Computed values

[r2SCAN meta-GGA] Fe8N (I4/mmm): volume per atom = 11.2 A^3/atom
[r2SCAN+U+rVV10] CrF₇Sn (No. 14): volume per atom = 13.3 A^3/atom
[r2SCAN meta-GGA] Cu₂Li₂O₃ (No. 11): volume per atom = 9.9 A^3/atom
[r2SCAN+U+rVV10] F₇FeSe (No. 166): volume per atom = 18.5 A^3/atom
[r2SCAN meta-GGA] Li₂PtH₆ (lithium hexahydridoplatinate(IV)) (No. 225): volume per atom = 8.3 A^3/atom
[r2SCAN+rVV10] Ti3NbP5 (R3m): volume per atom = 16.3 A^3/atom
[r2SCAN meta-GGA] CuFe₃Pt₄ (No. 123): volume per atom = 13.8 A^3/atom
[r2SCAN meta-GGA] CuSiV (No. 139): volume per atom = 12.6 A^3/atom
[r2SCAN+rVV10] Mg₂O₆SeTi (No. 2), spin polarization neglected: volume per atom = 11.9 A^3/atom
[r2SCAN+U] KMnO₂ (No. 63): volume per atom = 17.2 A^3/atom
[r2SCAN meta-GGA] MgIn2SiN4 (P21/m): volume per atom = 13.4 A^3/atom
[r2SCAN+rVV10] P₂RhW₃ (No. 11): volume per atom = 14.2 A^3/atom
[r2SCAN meta-GGA] Co₂NiPt (No. 40): volume per atom = 12.0 A^3/atom
[r2SCAN meta-GGA] AsFeTe (No. 14): volume per atom = 18.6 A^3/atom
[r2SCAN meta-GGA] AlO₆TaTi (No. 150): volume per atom = 10.1 A^3/atom
[r2SCAN+U+rVV10] Bi₂Co₂O₅ (No. 29): volume per atom = 15.1 A^3/atom
[r2SCAN meta-GGA] MnScTi₂ (No. 139): volume per atom = 18.6 A^3/atom
[r2SCAN+rVV10] BiO₆Sc₃ (No. 11): volume per atom = 12.7 A^3/atom
[r2SCAN meta-GGA] CoDyGe (No. 62): volume per atom = 17.6 A^3/atom
[r2SCAN meta-GGA] B₃Cr₂La₂ (No. 12): volume per atom = 18.4 A^3/atom
[r2SCAN+U] F₃₁Fe₉ (No. 38): volume per atom = 14.0 A^3/atom
[HSE06 hybrid DFT] AgLi₄O₉Si₂Ti (No. 99): volume per atom = 10.9 A^3/atom
[r2SCAN+rVV10] Bi₂IrSe₅ (No. 147), spin polarization neglected: volume per atom = 27.4 A^3/atom
[r2SCAN meta-GGA] Co₄HfMoZn₂ (No. 123): volume per atom = 13.1 A^3/atom
[r2SCAN+rVV10] Mg₂Se₄Sr (No. 71): volume per atom = 24.3 A^3/atom
[r2SCAN+rVV10] PtS₂Zn (No. 10): volume per atom = 19.5 A^3/atom
[DFT (PBEsol)] B₅Mn₂ (No. 194): volume per atom = 7.3 A^3/atom
[r2SCAN meta-GGA] CHf₆Zr₂ (No. 160): volume per atom = 20.6 A^3/atom
[r2SCAN meta-GGA] Re₃SiU₂ (No. 194): volume per atom = 17.4 A^3/atom
[r2SCAN meta-GGA] FeRuPd2Al4 (P4/mmm): volume per atom = 13.3 A^3/atom
[HSE06 hybrid DFT] NaCuO₂ (sodium cuprate(III)) (No. 227): volume per atom = 9.9 A^3/atom; vs expt.: NaCuO2 (C2/m): volume 11.45 Å³/atom (diffraction)
[r2SCAN meta-GGA] MgMo2O7 (C2): volume per atom = 15.3 A^3/atom; vs expt.: MgMo2O7 (P21/c): volume 15.68 Å³/atom (diffraction)